Calculated properties

rev-vdW-DF2 predicts that NbWGe [P-62m] (remark: doubtful: it includes the strain energy of another functional's geometry) has a formation enthalpy of -0.19 eV/atom. HSE06 gives Cd5MgS4Te2 [Cm, No. 8] an average distance from Te to its 4 nearest neighbors of 2.795 Å. r2SCAN gives Al5AsNP3 [R3m, No. 160] a m_h* (harmonic average over directions) of 0.365 m_e. LDA predicts that CuIn3Sr2 [Cm, No. 8] has a density of states within about 0.2 eV of the Fermi energy of 0.572 states/eV per atom. PBEsol+SOC predicts that MoSi6Zr [P4/mmm, No. 123] (on the lattice of ZrMoAl6) has a magnetization M of 0.04 μ_B/atom. r2SCAN gives cubic Hf3N4 [I-43d, No. 220] a volume of 10.7 Å3/atom. When it is measured, the volume is 10.75 Å³/atom (diffraction). PET-OMat-S (machine-learned potential) predicts that Ti3SiC [Pm-3m] has a formation enthalpy of -0.62 eV/atom. PBEsol predicts that CoNbPb [F-43m, No. 216] has a lowest zone-centre optic mode frequency (negative when imaginary) of 182.5 cm⁻¹.